## Cs2K2ZnBi2 (space group R-3m, No. 166)
rVV10 results
volume: 48 Å³/atom

## C7H3F2N (space group P21/m), at 4 GPa
mBJ results
calculated smallest direct gap: 3.455 eV

## Fe2P-type Pt2Ge
r2SCAN meta-GGA results
density of states within about 0.2 eV of the Fermi level: 0.232 states/eV per atom
shear modulus (Hill average): 34.67 GPa
Young's modulus (Hill average): 98.08 GPa
elastic constant C11: 223.3 GPa
elastic constant C12: 187.1 GPa
elastic constant C13: 173.0 GPa

## MnTiSb2 (space group P-3m1, No. 164)
DFT (PBEsol) results
bulk modulus: 81 GPa

## KHI2 (space group R-3m, No. 166)
DFT (PBEsol) results
static dielectric constant: 8

## BaCo2Ge (space group P6_3/mmc, No. 194)
DFT-LDA results
remark: doubtful
volume: 19 Å³/atom

## PbCuSbTe3 (space group P2_1/m, No. 11), fixed BaCuSbTe3 cell
SG4 results
calculated smallest direct gap: 0.691 eV

## NaBr (space group P6_3/mmc, No. 194), pressure: 3 GPa
AM05 results
calculated smallest direct gap: 4.323 eV
experiment: NaBr (Fm-3m) at ambient pressure: band gap = 7.1 eV

## Fe7Pt (space group Pmmm, No. 47), fixed Fe7Ni cell
r2SCAN meta-GGA results
density of states within about 0.2 eV of the Fermi level: 0.405 states/eV per atom
spin polarisation near the Fermi level: -37.81 %
shear modulus (Hill average): 91.11 GPa
Young's modulus (Hill average): 243.6 GPa
largest spin moment on one atom: 3.002 μB
Poisson's ratio (Hill average): 0.337

## NbRu2Li (space group Fm-3m)
PET-OMat-S (machine-learned potential) results
bulk modulus: 181 GPa

## Mg5ZrTa3 (space group C2/m, No. 12), ordered C2/m structure with 50% unlike-atom pairs
DFT (PBEsol) results
density of states within about 0.4 eV of the Fermi level: 0.608 states/eV per atom
energy relative to the Imm2 order: 1.286 meV/atom

## MnAl6Si2 (space group P-62m)
OFR2 results
density of states within about 0.2 eV of the Fermi level: 0.302 states/eV per atom

## zircon-type YbAsO4, uniaxial strain ∥ [001]: +3%
HSE06 hybrid DFT results
electron effective mass: 0.42 m_e

## Cd6BeS3Te4 (space group R3m), at 2 GPa
HSE06 hybrid DFT results
volume: 28 Å³/atom

## Cu2InAlO4 (space group P2/m, No. 10), (100) in-plane biaxial strain of -1%
DFT (PBEsol) results
volume: 12 Å³/atom

## Sr2Au6Sn (space group Fm-3m, No. 225)
DFT (PBEsol) results
formation energy: -0.5 eV/atom

## NiRhF6 (space group P-3)
DFT (PBEsol) results
formation energy: -1.6 eV/atom

## Ag9Li (space group P4/m)
r2SCAN meta-GGA results
density of states within about 0.2 eV of the Fermi level: 0.268 states/eV per atom

## B19 VPt (space group Pmma), +3.6% uniaxial strain along [100], other dimensions held
r2SCAN meta-GGA results
mean distance to the nearest neighbour: 2.683 Å
shortest distance from Pt to its first shell of neighbours: 2.683 Å
longest distance from Pt to its first shell of neighbours: 2.853 Å

## ZnLa2PbO6 (space group R-3, No. 148)
HSE06 hybrid DFT results
calculated band gap: 3.0 eV

## Pb3SeTe2 (space group P-3m1)
GW (G0W0 from HSE06) results
calculated band gap: 1.2 eV

## AgCdHgBSe4 (space group I-4, No. 82), uniaxial strain ∥ [100]: +1%
DFT (PBEsol) results
energy relative to the unstrained cell: 0.259 meV/atom
uniaxial stress, positive in tension: 0.365 GPa

## ScVSb (space group I4/mmm, No. 139)
HISS+SOC results
calculated band gap: 0.0 eV

## Cd5Cu (space group Cmmm, No. 65)
PET-OMAD-S (machine-learned potential) results
elastic Debye temperature: 116.2 K